DFT results

As measured, AgInO2 (R-3m) has a volume of 14.63 Å³/atom (diffraction). According to MACE-MPA-0+D3(BJ) (machine-learned potential), delafossite AgInO₂ (space group R3̄m) has a volume of 15.1 Å³ per atom.
According to HSE03, Y3TiO6 (space group P-62m) (+2% biaxial strain in the (0001) plane) has a theoretical band gap of 0.00 eV.